Computed values

GGA-PBEsol gives tetragonal SrCaSn2O6 (P4/mmm, No. 123) a C33 of 313.8 GPa, a C44 of 72.06 GPa, a Poisson's ratio (Voigt–Reuss–Hill average) of 0.266, a polycrystalline longitudinal elastic wave velocity v_l of 6.915 km/s, a polycrystalline transverse sound velocity of 3.904 km/s and a Debye temperature derived from elastic moduli of 546.7 K. LDA gives rhombohedral HgMgSeTe (R3m, No. 160) a C33 of 64.52 GPa, a C44 of 11.37 GPa, a Poisson's ratio (Voigt–Reuss–Hill average) of 0.357, a polycrystalline longitudinal elastic wave velocity v_l of 3.257 km/s, a polycrystalline transverse sound velocity of 1.538 km/s and a Debye temperature derived from elastic moduli of 165.7 K. GGA-PBE gives rhombohedral Cd3ZnS3Se (R3m, No. 160) a C33 of 92.91 GPa and a C44 of 17.54 GPa. LDA gives WZ AlAs (lattice parameters set to GaAs values) a C33 of 157.1 GPa, a C44 of 33.81 GPa, a Poisson's ratio (Voigt–Reuss–Hill average) of 0.269, a polycrystalline longitudinal elastic wave velocity v_l of 5.877 km/s, a polycrystalline transverse sound velocity of 3.304 km/s and a Debye temperature derived from elastic moduli of 389.5 K. Measurements on unstrained AlAs (F-43m) find a longitudinal speed of sound of 5.7 km/s (approximate, derived from GaAs/AlAs superlattice line frequencies with elastic model, along growth axis, Raman folded acoustic phonons). Measurements on unstrained AlAs (cubic, F-43m) find a Debye temperature of 417 K (300 K). Measurements on unstrained AlAs (zincblende, F-43m) find a Poisson's ratio of 0.3. optB88-vdW gives trigonal NbWSe2Te2 (P3m1, No. 156) a C33 of 45.20 GPa, a C44 of 6.91 GPa and a Poisson's ratio (Voigt–Reuss–Hill average) of 0.279. r²SCAN predicts that tetragonal SnCuPF (P4/mmm, No. 123) has a C33 of 326.7 GPa, a C44 of 23.20 GPa, a Poisson's ratio (Voigt–Reuss–Hill average) of 0.275, a polycrystalline longitudinal elastic wave velocity v_l of 4.907 km/s, a polycrystalline transverse sound velocity of 2.735 km/s and a Debye temperature derived from elastic moduli of 351.7 K. GGA-PBEsol gives SiGe (R-3m) a C33 of 171.0 GPa and a C44 of 50.71 GPa. GGA-PBEsol predicts that rhombohedral Ni3In2PBr (R3m, No. 160) has a C33 of 158.4 GPa, a C44 of 40.08 GPa, a Poisson's ratio (Voigt–Reuss–Hill average) of 0.305, a polycrystalline longitudinal elastic wave velocity v_l of 4.300 km/s, a polycrystalline transverse sound velocity of 2.277 km/s and a Debye temperature derived from elastic moduli of 297.3 K. LDA predicts that LaYAl2O6 (P4/mmm) has a C33 of 404.8 GPa and a C44 of 163.0 GPa. r²SCAN predicts that trigonal SrAlGeH (P3m1, No. 156) has a C33 of 71.55 GPa, a C44 of 41.69 GPa, a Poisson's ratio (Voigt–Reuss–Hill average) of 0.184, a polycrystalline longitudinal elastic wave velocity v_l of 5.280 km/s, a polycrystalline transverse sound velocity of 3.286 km/s and a Debye temperature derived from elastic moduli of 400.6 K. GGA-PBEsol gives SrAl2ZrO6 (P4/mmm) a C33 of 381.2 GPa, a C44 of 147.7 GPa, a Poisson's ratio (Voigt–Reuss–Hill average) of 0.220, a polycrystalline longitudinal elastic wave velocity v_l of 8.509 km/s, a polycrystalline transverse sound velocity of 5.098 km/s and a Debye temperature derived from elastic moduli of 779.6 K. PBE+D3(BJ) predicts that rhombohedral BiScSTe2 (R3m, No. 160) has a C33 of 70.16 GPa, a C44 of 32.75 GPa and a Poisson's ratio (Voigt–Reuss–Hill average) of 0.241. LDA predicts that rhombohedral Cd2SSe (R-3m, No. 166) has a C33 of 121.8 GPa, a C44 of 42.05 GPa, a Poisson's ratio (Voigt–Reuss–Hill average) of 0.306, a polycrystalline longitudinal elastic wave velocity v_l of 4.369 km/s, a polycrystalline transverse sound velocity of 2.308 km/s and a Debye temperature derived from elastic moduli of 279.8 K. vdW-DF-cx predicts that rhombohedral InSe has a C33 of 35.01 GPa, a C44 of 10.39 GPa and a Poisson's ratio (Voigt–Reuss–Hill average) of 0.276. In the lab, it shows a C33 of 36 GPa. AM05 gives AlCl3 (R-3c) a C33 of 102.1 GPa and a C44 of 40.42 GPa. r²SCAN predicts that Ga3P2As (I-4m2) has a C33 of 132.6 GPa, a C44 of 60.85 GPa, a Poisson's ratio (Voigt–Reuss–Hill average) of 0.245, a Vickers hardness predicted by an empirical model of 7.742 GPa, a polycrystalline longitudinal elastic wave velocity v_l of 5.778 km/s and a polycrystalline transverse sound velocity of 3.356 km/s. GGA-PBEsol gives BaBi2Pb (P4/mmm) a C33 of 66.95 GPa, a C44 of 27.10 GPa, a Poisson's ratio (Voigt–Reuss–Hill average) of 0.304, a polycrystalline longitudinal elastic wave velocity v_l of 2.645 km/s, a polycrystalline transverse sound velocity of 1.404 km/s and a Debye temperature derived from elastic moduli of 146.7 K. PBE+rVV10L gives CdI2-type MgBr2 a C33 of 16.44 GPa, a C44 of 3.38 GPa and a Poisson's ratio (Voigt–Reuss–Hill average) of 0.266. GGA-PBEsol predicts that tetragonal Ba2NbZrO6 (P4/mmm, No. 123) has a C33 of 331.5 GPa and a C44 of 81.83 GPa. PW91 predicts that rhombohedral GeSe (R3m) has a C33 of 37.13 GPa, a C44 of 27.93 GPa, a Poisson's ratio (Voigt–Reuss–Hill average) of 0.227, a polycrystalline longitudinal elastic wave velocity v_l of 3.641 km/s, a polycrystalline transverse sound velocity of 2.164 km/s and a Debye temperature derived from elastic moduli of 248.4 K. GGA-PBEsol predicts that rhombohedral ScAl3O6 (R3, No. 146) has a C33 of 355.3 GPa, a C44 of 117.2 GPa, a Poisson's ratio (Voigt–Reuss–Hill average) of 0.268, a polycrystalline longitudinal elastic wave velocity v_l of 9.750 km/s, a polycrystalline transverse sound velocity of 5.486 km/s and a Debye temperature derived from elastic moduli of 866.0 K. PBE+rVV10L predicts that greenockite (CdS) has a C33 of 88.88 GPa, a C44 of 13.87 GPa, a Poisson's ratio (Voigt–Reuss–Hill average) of 0.372, a polycrystalline longitudinal elastic wave velocity v_l of 4.098 km/s, a polycrystalline transverse sound velocity of 1.852 km/s and a Debye temperature derived from elastic moduli of 210.8 K. As measured, it has a C33 of 91.83 GPa (wurtzite, single crystal, 300 K, adiabatic), a C44 of 15 GPa (wurtzite, 300 K), a Poisson's ratio of 0.38 (hexagonal, polycrystal, 293 K), a longitudinal speed of sound of 4500 m/s (hexagonal, point group 6mm, single crystal, extensional mode), a transverse speed of sound of 1800 m/s (hexagonal, point group 6mm, single crystal, shear mode) and a Debye temperature of 215 K (hexagonal). GGA-PBEsol gives Bi2O2S (I4/mmm) a C33 of 149.0 GPa and a C44 of 4.89 GPa. GGA-PBEsol predicts that tetragonal CdZnTe2 (P-4m2, No. 115) (lattice parameters set to HgZnTe2 values) has a C33 of 61.02 GPa, a C44 of 25.11 GPa, a Poisson's ratio (Voigt–Reuss–Hill average) of 0.316, a polycrystalline longitudinal elastic wave velocity v_l of 3.451 km/s, a polycrystalline transverse sound velocity of 1.788 km/s and a Debye temperature derived from elastic moduli of 189.8 K. GGA-PBE predicts that trigonal In2GaAl3P6 (P3m1, No. 156) (lattice parameters set to In2GaAl3As6 values) has a C33 of 105.7 GPa, a C44 of 31.82 GPa, a Poisson's ratio (Voigt–Reuss–Hill average) of 0.155, a polycrystalline longitudinal elastic wave velocity v_l of 5.397 km/s, a polycrystalline transverse sound velocity of 3.448 km/s and a Debye temperature derived from elastic moduli of 383.5 K. GGA-PBEsol gives trigonal LaAl2N3 (P-3m1, No. 164) a C33 of 459.9 GPa and a C44 of 64.71 GPa. r²SCAN predicts that Sc3AlN4 (R-3m) has a C33 of 491.7 GPa, a C44 of 150.7 GPa, a Poisson's ratio (Voigt–Reuss–Hill average) of 0.213, a polycrystalline longitudinal elastic wave velocity v_l of 10.11 km/s, a polycrystalline transverse sound velocity of 6.105 km/s and a Debye temperature derived from elastic moduli of 914.8 K. PBE+D3(BJ) predicts that chloromagnesite (MgCl2) has a C33 of 23.86 GPa, a C44 of 5.32 GPa and a Poisson's ratio (Voigt–Reuss–Hill average) of 0.259. LDA gives rhombohedral MgGeN2 (R3m, No. 160) a C33 of 319.3 GPa and a C44 of 55.30 GPa. GGA-PBE gives rhombohedral Al2PAs (R3m, No. 160) (lattice parameters set to Ga2PAs values) a C33 of 147.5 GPa, a C44 of 38.13 GPa, a Poisson's ratio (Voigt–Reuss–Hill average) of 0.253, a polycrystalline longitudinal elastic wave velocity v_l of 6.621 km/s, a polycrystalline transverse sound velocity of 3.805 km/s and a Debye temperature derived from elastic moduli of 447.4 K. GGA-PBE predicts that trigonal Cu2GaAlO4 (P-3m1, No. 164) has a C33 of 485.7 GPa, a C44 of 33.82 GPa, a Poisson's ratio (Voigt–Reuss–Hill average) of 0.313, a polycrystalline longitudinal elastic wave velocity v_l of 6.726 km/s, a polycrystalline transverse sound velocity of 3.510 km/s and a Debye temperature derived from elastic moduli of 528.2 K. RPBE gives alpha-Al2O3 a C33 of 452.8 GPa and a C44 of 135.6 GPa. Experiment gives it a C33 of 498 GPa (trigonal, single crystal, 298 K, adiabatic) and a C44 of 147 GPa (sapphire, single crystal).